Computed values

We ran hybrid DFT (HSE06) on 2H delafossite CuAlO2 and found that its calculated E_g^dir is 3.94 eV.

We ran hybrid DFT (HSE06) on WO2Br2 (Fmm2, no. 42) and found that its calculated E_g^dir is 2.08 eV.

We ran hybrid DFT (HSE06) on Lu2AgCuTe4 (Cm, no. 8) and found that its calculated E_g^dir is 1.52 eV.

We ran B3LYP on Cs2AlH5 (P4/mmm, no. 123) and found that its calculated E_g^dir is 4.03 eV and its ρ_calc is 2.96 g cm⁻³.

When NaCaLaF6 (P3, no. 143) is calculated with DFT (r2SCAN), the calculated E_g^dir is 7.45 eV.

We ran hybrid DFT (HSE06) on AgAlS2 (P3m1, no. 156) and found that its calculated E_g^dir is 2.97 eV. When AgAlS2 (I-42d) is measured, the band gap is 3.13 eV (single crystal, room-temperature gap).

We ran DFT (r2SCAN) on K2ZrS3 (Cmcm, no. 63) (spin-unpolarized) and found that its calculated E_g^dir is 1.98 eV.

When Bi2Po2Te (P-3m1, no. 164) is calculated with hybrid DFT (HSE06), the calculated E_g^dir is 0.54 eV.

When Cu3TaPdTe4 (P-43m) is calculated with hybrid DFT (HSE06), the calculated E_g^dir is 1.80 eV.

When LiSb2O3I (P321, no. 150) is calculated with hybrid DFT (HSE06), the calculated E_g^dir is 3.72 eV.

When Li3SbS4 (Pmn21) is calculated with DFT (r2SCAN), the calculated E_g^dir is 2.68 eV.

When RbOCN (P4/nmm) is calculated with DFT (r2SCAN), the calculated E_g^dir is 5.00 eV.

When LaSbN2 (C2/c, no. 15) is calculated with hybrid DFT (HSE06), the calculated E_g^dir is 1.45 eV.

We ran hybrid DFT (HSE06) on BiSbTeS2 (R3m, no. 160) and found that its calculated E_g^dir is 1.13 eV.

When Pb3I2Cl4 (P-3m1, no. 164) is calculated with hybrid DFT (HSE06), the calculated E_g^dir is 3.33 eV.

We ran hybrid DFT (HSE06) on ThRhSb (F-43m) and found that its calculated E_g^dir is 1.65 eV.

We ran hybrid DFT (HSE06) on KCrTe2 (R-3m, no. 166) and found that its calculated E_g^dir is 1.40 eV.

We ran r2SCAN+rVV10 on K2Ge2Se5 (C2/c, no. 15) and found that its calculated E_g^dir is 1.92 eV.

When PbAlI5 (P4/n, no. 85) is calculated with hybrid DFT (HSE06), the calculated E_g^dir is 2.77 eV.

We ran hybrid DFT (HSE06) on NaBO2 (Pnma, no. 62) and found that its calculated E_g^dir is 6.05 eV.

We ran r2SCAN+rVV10 on LiBePO4 (Pnn2, no. 34) and found that its calculated E_g^dir is 6.29 eV.

We ran hybrid DFT (HSE06) on LiInGeTe4 (Pc, no. 7) and found that its calculated E_g^dir is 1.86 eV.

We ran DFT (r2SCAN) on Ba2GaSbO6 (Fm-3m, no. 225) and found that its calculated E_g^dir is 1.15 eV.

We ran hybrid DFT (HSE06) on LiMoO3(OH)·H2O (P21) and found that its calculated E_g^dir is 3.91 eV.

When Na2SrZnBi2 (R-3m, no. 166) is calculated with hybrid DFT (HSE06), the calculated E_g^dir is 1.07 eV, the ρ_calc is 4.81 g cm⁻³ and the formation energy with respect to competing phases is 82 meV per atom.

We ran hybrid DFT (HSE06) on LuAc2GaO6 (Fm-3m, no. 225) and found that its calculated E_g^dir is 4.92 eV.

When Ba2TiO4 (C2/m, no. 12) is calculated with DFT-PBEsol, the calculated E_g^dir is 3.93 eV.

We ran hybrid DFT (HSE06) on TlYTe2 (R-3m, no. 166) and found that its calculated E_g^dir is 1.91 eV.

When Cd3I4Cl2 (Pmmn, no. 59) is calculated with hybrid DFT (HSE06), the calculated E_g^dir is 3.45 eV.

When BiSbO2I2 (Cm, no. 8) is calculated with hybrid DFT (HSE06), the calculated E_g^dir is 2.56 eV.

We ran DFT (r2SCAN) on CaMgAsH (P3m1, no. 156) and found that its calculated E_g^dir is 2.64 eV.

When Tl2Au2ThTe4 (C2/m, no. 12) is calculated with hybrid DFT (HSE06), the calculated E_g^dir is 0.83 eV.